Calculated properties

MgO in Fm-3m
functional: PET-OMat-S (machine-learned potential)
average volume per atom: 9.6 Å³/atom
experiment: volume 9.34 Å³/atom (296 K, diffraction)

Au2AgInSn4 in P2/m, #10
functional: DFT (r2SCAN)
average volume per atom: 24.5 Å³/atom

CuIn5O8 in F-43m, #216, [001] axis strained uniaxially by +1%
functional: DFT (r2SCAN)
average volume per atom: 13.4 Å³/atom

InGaN2 in P3m1, #156
functional: AM05
average volume per atom: 13.5 Å³/atom

SiSn in Imm2
functional: SevenNet-0 (machine-learned potential)
average volume per atom: 27.3 Å³/atom

SnTi3O8 in P-4, #81
functional: SevenNet-0 (machine-learned potential)
average volume per atom: 24.6 Å³/atom

α-quartz GeO2
functional: rigid-ion Morse (force field)
average volume per atom: 16.6 Å³/atom
experiment: volume 13.53 Å³/atom (diffraction)

WHfC2 in R-3m
functional: DFT (LDA)
average volume per atom: 10.9 Å³/atom

Nb5MoC3As3 in P3m1, #156
functional: DFT-PBE
average volume per atom: 14.2 Å³/atom

Ba2SrTi3O9 in Cmm2
functional: DFT-PBEsol
average volume per atom: 12.5 Å³/atom

ScInN2 in R-3m, #166
functional: rVV10
average volume per atom: 12.4 Å³/atom

GeRuSe4 in Cmmm, #65, external pressure of 1 GPa
functional: DFT-PBE
average volume per atom: 22.3 Å³/atom

Fe2CoPd in P4/mmm, #123
functional: DFT-PBE
average volume per atom: 12.7 Å³/atom

Mg2Zn5O7 in R3m, #160
functional: vdW-DF-cx
average volume per atom: 12.0 Å³/atom

WAg in Pmma, #51
functional: EAM (force field)
average volume per atom: 17.4 Å³/atom

Fe2Co5 in I4/mmm, #139
functional: DFT (r2SCAN)
remark: doubtful
average volume per atom: 11.1 Å³/atom

β-Sn3N4 in P63/m, #176
functional: DFT-PBE
average volume per atom: 17.2 Å³/atom

NaLi2Sc3N3Cl3 in Cm, #8, ε_biax = -1.2% in the (010) plane
functional: r²SCAN+rVV10
average volume per atom: 14.5 Å³/atom

Co3AgCuIn in P3m1, #156
functional: DFT-PBEsol
average volume per atom: 13.1 Å³/atom

PtMoTe4 in P2/m, at 1 GPa
functional: optB88-vdW
average volume per atom: 27.1 Å³/atom

TiZrN2 in P-6m2, #187
functional: DFT-PBE
average volume per atom: 10.9 Å³/atom

AgMnO2 in R-3m, #166
functional: DFT-PBEsol
average volume per atom: 11.2 Å³/atom

MgTiGeO5 in Amm2
functional: rigid-ion Morse (force field)
average volume per atom: 11.2 Å³/atom

Ni3Al in Fm-3m, #225, external pressure of 6 GPa
functional: DFT (LDA)
average volume per atom: 10.3 Å³/atom